According to SCAN+rVV10, GdScO2 (space group R-3m, rhombohedral) (under an applied pressure of 8 GPa) has a largest atomic spin magnetic moment of 6.836 μ_B.
At the CAM-B3LYP level, MnBeZn2O4 (space group I-42m) shows a largest atomic spin magnetic moment of 4.258 μ_B.
At the LDA level, TiReSeTe3 (space group P3m1) (remark: doubtful) shows a largest atomic spin magnetic moment of 0.000 μ_B.
According to HSE12s, BaCoSiO6 (space group P312, trigonal) (in the BaIrSiO6 lattice) (remark: doubtful: the run may have ended in a false, metastable or unconverged electronic or spin state) has a largest atomic spin magnetic moment of 2.405 μ_B.
According to r²SCAN, Ca2ScRuO6 (space group Fm-3m, cubic) (remark: not the ground state) has a largest atomic spin magnetic moment of 1.757 μ_B.
According to r²SCAN, CrRu2Si (space group R-3m) has a largest atomic spin magnetic moment of 2.297 μ_B.
According to HSE, MgMn2Hg2Te5 (space group Imm2, orthorhombic) (in the MgCd2Hg2Te5 lattice) has a largest atomic spin magnetic moment of 4.689 μ_B.
At the r2SCAN+D3(BJ) level, Ba2V2Se2OF2 (space group I4/mmm, tetragonal) (+0.75% uniaxial deformation along [100]) (remark: not the ground state) shows a largest atomic spin magnetic moment of 2.359 μ_B, a strain energy of 0.419 meV per atom and an axial stress under uniaxial loading (tensile positive) of 0.939 GPa.
According to r²SCAN, ZnRhF6 (space group R-3, rhombohedral) ((0001)-plane biaxial strain: +0.8%) has a largest atomic spin magnetic moment of 0.641 μ_B, a strain energy of 0.201 meV per atom and a mean in-plane stress (negative in compression) of 0.327 GPa.
According to HSE03, Cu2SiO4 (space group I-42d, tetragonal) (+1.6% biaxial (001) strain at constant perpendicular cell length) has a largest atomic spin magnetic moment of 0.805 μ_B, a strain energy of 6.311 meV per atom and a mean in-plane stress (negative in compression) of 5.373 GPa.
At the r²SCAN level, ScSbNi2O6 (space group R3, rhombohedral) ((11-20)-plane biaxial strain: -0.5%) (remark: not the ground state) shows a largest atomic spin magnetic moment of 1.675 μ_B, a strain energy of 0.530 meV per atom and a mean in-plane stress (negative in compression) of -1.587 GPa. In the lab, unstrained ScSbNi2O6 (R3) shows an ordered moment of 1.72 μB (for Ni, 4 K, neutron powder diffraction).
At the BEEF-vdW level, MnWO4 (space group P-1) (remark: not the ground state) shows a largest atomic spin magnetic moment of 4.433 μ_B. When MnWO4 (wolframite, monoclinic P2/c) is measured, the ordered moment is 4.5 μB (for Mn, 9 K, neutron diffraction).
According to B1WC, OsHCl6 (space group C2/m) (at 2 GPa) has a largest atomic spin magnetic moment of 1.878 μ_B.
At the GGA-PBEsol level, TbAgTe2 (space group P-421m, tetragonal) (under an applied pressure of 1 GPa) shows a largest atomic spin magnetic moment of 5.803 μ_B.
According to mBJ, LiCo2GaO4 (space group I-42m, tetragonal) has a largest atomic spin magnetic moment of 2.722 μ_B.
At the HSE level, GdOF (space group P4/nmm) shows a largest atomic spin magnetic moment of 6.935 μ_B.